Simulation summary

Q: What does DFT-r2SCAN give for LaAlSe<sub>2</sub> [Pmn2<sub>1</sub>] (remark: without LO-TO splitting)?
A: The maximum zone-center phonon frequency (no LO-TO splitting) is 346 1/cm.

Task: estimate the PET-MAD-S 1.6 (machine-learned potential) result for Sc5C3N [P63mc] (remark: without LO-TO splitting).
Answer: maximum zone-center phonon frequency (no LO-TO splitting) 620 1/cm

Q: What does DFT-r2SCAN give for 2H-zinc selenide (-4.5% biaxial strain in the (10-10) plane, other dimensions held) (remark: without LO-TO splitting)?
A: The maximum zone-center phonon frequency (no LO-TO splitting) is 255 1/cm.
Measurements on unstrained ZnSe (zinc blende, F-43m) find a highest zone-centre phonon of 205 cm⁻¹ (powder, 300 K, Raman scattering).

Task: estimate the DFT-PBEsol result for CuAgBa2As2 [P-6m2, #187] (remark: without LO-TO splitting).
Answer: maximum zone-center phonon frequency (no LO-TO splitting) 194 1/cm

Task: estimate the MACE-MPA-0 (machine-learned potential) result for InAl2BSb4 [P3m1] (remark: without LO-TO splitting).
Answer: maximum zone-center phonon frequency (no LO-TO splitting) 441 1/cm

Q: What does DFT-r2SCAN give for Mg<sub>2</sub>Al<sub>2</sub>O<sub>5</sub> [Ima2] (remark: without LO-TO splitting)?
A: The maximum zone-center phonon frequency (no LO-TO splitting) is 845 1/cm.

Task: estimate the PET-OMat-S (machine-learned potential) result for MgCdSSe [P3m1] (at 4 GPa) (remark: without LO-TO splitting).
Answer: maximum zone-center phonon frequency (no LO-TO splitting) 338 1/cm

Task: estimate the DFT-PBEsol result for TaWCu<sub>2</sub> [Pm] (remark: without LO-TO splitting).
Answer: maximum zone-center phonon frequency (no LO-TO splitting) 261 1/cm

Q: What does SOGGA give for Pt<sub>2</sub>AgAu [P2/m] (+2% biaxial strain in the (001) plane, other dimensions held) (remark: without LO-TO splitting)?
A: The maximum zone-center phonon frequency (no LO-TO splitting) is 187 1/cm.

Task: estimate the DFT-PBEsol result for Ta<sub>2</sub>RuN [P-6m2] (remark: without LO-TO splitting).
Answer: maximum zone-center phonon frequency (no LO-TO splitting) 539 1/cm

Task: estimate the DFT (LDA) result for PbCdSn<sub>2</sub>Se<sub>4</sub> [Pmmm] (+3.38% shear strain between [100] and [010]) (remark: without LO-TO splitting).
Answer: maximum zone-center phonon frequency (no LO-TO splitting) 148 1/cm

Task: estimate the PET-OMat-S (machine-learned potential) result for NbWSi [Pnma] (remark: without LO-TO splitting).
Answer: maximum zone-center phonon frequency (no LO-TO splitting) 437 1/cm

Task: estimate the rVV10 result for 1T-platinum diselenide (remark: without LO-TO splitting).
Answer: maximum zone-center phonon frequency (no LO-TO splitting) 206 1/cm

Task: estimate the PET-OMat-S (machine-learned potential) result for magnesium telluride [P4<sub>2</sub>/mnm] (at 2 GPa) (remark: without LO-TO splitting).
Answer: maximum zone-center phonon frequency (no LO-TO splitting) 284 1/cm

Q: What does CHGNet 0.3.0 (machine-learned potential) give for tetragonal yttrium dicarbide (-2% uniaxial strain along [110]) (remark: without LO-TO splitting)?
A: The maximum zone-center phonon frequency (no LO-TO splitting) is 1616 1/cm.

Q: What does DFT-PBEsol give for ZrTiSi [I4/mmm] (remark: without LO-TO splitting)?
A: The maximum zone-center phonon frequency (no LO-TO splitting) is 345 1/cm.

Task: estimate the optB88-vdW result for HfTe2 [P63mc] (-2% biaxial strain in the (0001) plane) (remark: without LO-TO splitting).
Answer: maximum zone-center phonon frequency (no LO-TO splitting) 182 1/cm

Q: What does DFT-PBEsol give for In<sub>4</sub>HgSeTe<sub>2</sub> [P2/m] (at 4 GPa) (remark: without LO-TO splitting)?
A: The maximum zone-center phonon frequency (no LO-TO splitting) is 148 1/cm.

Task: estimate the DFT-r2SCAN result for Cs2KCuF6 [Fm-3m] (-2.4% biaxial strain in the (111) plane) (remark: without LO-TO splitting).
Answer: maximum zone-center phonon frequency (no LO-TO splitting) 501 1/cm

Q: What does DFT (LDA) give for lithium indium telluride [P-3m1] (+0.75% uniaxial strain along [11-20]) (remark: without LO-TO splitting)?
A: The maximum zone-center phonon frequency (no LO-TO splitting) is 258 1/cm.

Q: What does DFT-PBEsol give for SrMg<sub>2</sub>Sn<sub>2</sub> [I4/mmm] (+2.4% uniaxial strain along [110]) (remark: without LO-TO splitting)?
A: The maximum zone-center phonon frequency (no LO-TO splitting) is 247 1/cm.

Task: estimate the HISS result for rock-salt yttrium nitride [Fm-3m] (+0.5% biaxial strain in the (001) plane) (remark: without LO-TO splitting).
Answer: maximum zone-center phonon frequency (no LO-TO splitting) 255 1/cm

Task: estimate the r2SCAN+D3(BJ) result for BiAsSe [C2/m] (at 1.5 GPa) (remark: without LO-TO splitting).
Answer: maximum zone-center phonon frequency (no LO-TO splitting) 221 1/cm

Task: estimate the vdW-DF3-opt2 result for ScZrW4 [F-43m] (remark: without LO-TO splitting).
Answer: maximum zone-center phonon frequency (no LO-TO splitting) 258 1/cm

Task: estimate the DFT-HSE06 result for In<sub>2</sub>B<sub>2</sub>N<sub>3</sub>As [Pmm2] (remark: without LO-TO splitting).
Answer: maximum zone-center phonon frequency (no LO-TO splitting) 904 1/cm

Task: estimate the DFT-PBEsol result for SnSi<sub>7</sub> [R3] (remark: without LO-TO splitting).
Answer: maximum zone-center phonon frequency (no LO-TO splitting) 471 1/cm

Task: estimate the PET-OMAD-S (machine-learned potential) result for YCuSn [P6<sub>3</sub>mc] (remark: without LO-TO splitting).
Answer: maximum zone-center phonon frequency (no LO-TO splitting) 191 1/cm

Task: estimate the DFT (LDA) result for PF3 [Ama2] (at 0.5 GPa) (remark: without LO-TO splitting).
Answer: maximum zone-center phonon frequency (no LO-TO splitting) 831 1/cm

Task: estimate the DFT-HSE06 result for Al<sub>2</sub>PSbO<sub>8</sub> [Cmmm] (remark: without LO-TO splitting).
Answer: maximum zone-center phonon frequency (no LO-TO splitting) 910 1/cm

Q: What does DFT-PBEsol give for SrSnH<sub>6</sub> [Fm-3m] (remark: without LO-TO splitting)?
A: The maximum zone-center phonon frequency (no LO-TO splitting) is 1784 1/cm.

Task: estimate the DFT-PBEsol result for bismuth telluride [R-3c] (remark: without LO-TO splitting).
Answer: maximum zone-center phonon frequency (no LO-TO splitting) 125 1/cm
In experiments on Bi2Te3 (R-3m), the highest zone-centre phonon is 134 cm⁻¹ (single crystal, 298 K, A1g Raman mode, bulk, Raman spectroscopy).

Task: estimate the DFT-HSE06 result for NbZr<sub>2</sub>SiC<sub>4</sub> [P3m1] (remark: without LO-TO splitting).
Answer: maximum zone-center phonon frequency (no LO-TO splitting) 734 1/cm